| crystal | space group | case | method | remark | result | measured |
|---|---|---|---|---|---|---|
| NaYAsBr | R3m | at 2 GPa | PBEsol0 | - | calculated bandgap 3.17 eV | - |
| CoCu3Al3 | Imm2 | +0.75% biaxial strain in the (100) plane | PBEsol | - | d_max from Co to its first coordination shell 2.757 Å | - |
| PtPd2 | P-3m1 | - | PBE | - | D_calc 14.71 g/cm3; avg. NN distance rNN 2.781 Å; lattice parameter along the a axis 2.787 Å; unit-cell edge length c 6.847 Å; average nearest-neighbor distance at the 12-coordinate Pd site 2.788 Å | - |
| Mg2TiSiO6 | R3 | - | LDA | doubtful; without LO-TO splitting | top zone-centre optical mode 740 cm^-1 | - |
| HfO2 | P42/mnm | on the lattice of TiO2 | HSEsol | - | calculated direct band gap 5.871 eV | unstrained HfO2 (monoclinic, P21/c): smallest direct gap = 5.61 eV (powder, 300 K, diffuse reflectance) |
| Ti4PdPt3Sn4 | P-43m | - | PBEsol | - | formation energy per atom -0.80 eV/atom | - |
| Mn4N (tetramanganese nitride) | Pm-3m | - | PBE+D2 | doubtful | magnetization M 0.27 μ_B/atom | saturation moment per atom = 0.24 μB (net moment per unit cell of Mn4N) |
| LiBiTi2O6 | Pmm2 | - | rSCAN | doubtful | harmonic mean of the directional hole effective masses 2.330 m₀ | - |
| NbReS4 | - | nanosheet, +1.6% biaxial strain in its plane | PBEsol | - | electron affinity 4.82 eV | - |
| WOS | Cmmm | +1% uniaxial strain along [100] | PBE | - | density of electronic states g(E) within roughly 0.2 eV on either side of the Fermi level 0.366 states/eV per atom; strain energy Es 1.644 meV/atom; applied uniaxial stress (σ > 0 for tension) 3.692 GPa | - |
| InGaSbAs | Pmm2 | - | PBE | without LO-TO splitting | top zone-centre optical mode 213 cm^-1 | - |
| LaSH | P4/nmm | - | r2SCAN+rVV10 | - | elastic constant C13 60.49 GPa; elastic constant C33 95.91 GPa; elastic constant C44 48.64 GPa; VRH Poisson's ratio 0.278; polycrystalline P-wave velocity 5.218 km/s; transverse sound velocity vt of the polycrystalline aggregate 2.895 km/s | - |
| Li2H6SeSO10 | P1 | -0.8% biaxial strain in the (010) plane | r2SCAN+D3(BJ)-ATM | doubtful: this method may have relaxed the cell to another structure than the given one | harmonic mean of the directional hole effective masses 4.044 m₀; strain energy Es 0.242 meV/atom; half-trace of the in-plane stress tensor (compression negative) -0.522 GPa | - |
| VNbCN | P3m1 | - | PBEsol | - | formation energy per atom -0.86 eV/atom | - |
| CdZnSeTe | Pm | -1% biaxial strain in the (001) plane | PBE | - | d_max from Se to its first coordination shell 2.684 Å; lattice strain Δd/d0 of the (001) planes 0.895 % | - |
| Li6SbBi | R-3m | - | PBE | - | average volume per atom 18.4 Å³/atom | - |
| tetragonal SrTiO3 | I4/mcm | - | MACE-MPA-0 (machine-learned potential) | - | min. optical phonon freq. at Γ (imag. as negative) -125.8 cm^-1 | - |
| Ba3ZnP2Te | P4/mmm | - | MACE-MPA-0 (machine-learned potential) | - | min. optical phonon freq. at Γ (imag. as negative) 38.29 cm^-1 | - |
| MgPbGe2N4 | Cm | at 2.5 GPa | PBE+D3 | - | calculated direct band gap 1.363 eV | - |
| CaSc2SnO6 | R-3 | - | PBE | - | D_calc 4.225 g/cm3; avg. NN distance rNN 2.089 Å; lattice parameter along the a axis 5.600 Å; unit-cell edge length c 14.96 Å; average nearest-neighbor distance at the 3-coordinate Sc site 2.053 Å | - |
| Sn3SiO8 | Cmmm | - | PBE+D3(BJ) | - | calculated bandgap 1.20 eV | - |
| 3R-molybdenum diselenide | - | +2% biaxial strain in the (0001) plane | PET-OMat-S+D3(BJ) (machine-learned potential) | - | strain energy Es 9.877 meV/atom; half-trace of the in-plane stress tensor (compression negative) 4.003 GPa | - |
| α-LiAlO2 | R-3m | at 12 GPa | GW (G0W0 from PBE) | - | calculated bandgap 9.83 eV | - |
| Ba2ZrTiO6 | P4/mmm | - | PBE | doubtful | harmonic mean of the directional hole effective masses 1.343 m₀ | - |